compound & space group & system & lab value & theory & remark & result \\
\hline
Sc₃AuGa₂AlGe₂ & Amm2 & - & - & r2SCAN & - & E_f -0.7 eV atom⁻¹ \\
Nb3Ta & Fm-3m & - & - & HSE06 & - & E_f 0.0 eV atom⁻¹ \\
Al3BP3Sb & P3m1 & at 6 GPa & - & PET-OMat-S (machine-learned potential) & - & mean atomic volume 19 Å³ per atom \\
Zn4SSeTe2 & Cm & - & - & Stillinger-Weber (force field) & - & mean atomic volume 25 Å³ per atom \\
SnBeSeTe & P6₃mc & - & - & BEEF-vdW & - & mean atomic volume 29 Å³ per atom \\
Pt₄AlGe₃ & Pm & - & - & PBEsol & - & E_f -0.6 eV atom⁻¹ \\
manganese aluminium boride MAB phase & Cmmm & (001) biaxial strain, ε = +1% & unstrained Mn2AlB2 (Cmmm): volume 9.35 Å³/atom (diffraction) & HSEsol & - & mean atomic volume 9 Å³ per atom \\
ordered Sc₀.₂₅Ga₀.₅Al₀.₂₅N & Amm2 & - & - & PBEsol & - & conduction-band effective mass 0.25 m_e \\
CdSiN₂ & R3̄m & - & - & WC & - & electronic DOS in a window of about ±0.2 eV centered on the Fermi energy 0.207 states/eV per atom; average electron speed at the Fermi level 2.421 10⁵ m/s \\
TaNbCSn & P3̄m1 & - & - & HSE06 & - & computed bandgap 0.0 eV \\
LiCuGa₂Se₂S₂ & C2 & - & - & PBEsol+D3(BJ) & doubtful: it includes the strain energy of another functional's geometry & ΔE_mix vs. I4̄ LiCuGa₂Se₄ and I4̄ LiCuGa₂S₄ 3.811 meV per atom \\
MgPd₂Ga & P6₃/mmc & - & - & r2SCAN & - & crystal density 7.705 g/cm3; mean nearest-neighbour (NN) spacing 2.615 angstrom; a 4.267 angstrom; lattice parameter c 8.389 angstrom; average nearest-neighbor distance at the 8-coordinate Mg site 2.825 angstrom \\
Sr₂AgO₂Br & R3̄m & - & - & r2SCAN & without LO-TO splitting & top zone-centre optical mode 536 1/cm \\
WSeTe & P3̄m1 & - & - & optB88-vdW & - & electronic DOS in a window of about ±0.2 eV centered on the Fermi energy 0.429 states/eV per atom \\
In4P3Sb & R3m & - & - & BLYP & doubtful: it includes the strain energy of another functional's geometry & E_f -0.2 eV atom⁻¹ \\
YRhPtZn & F4̄3m & - & - & optB88-vdW & - & electronic DOS in a window of about ±0.2 eV centered on the Fermi energy 0.515 states/eV per atom; average electron speed at the Fermi level 4.359 10⁵ m/s \\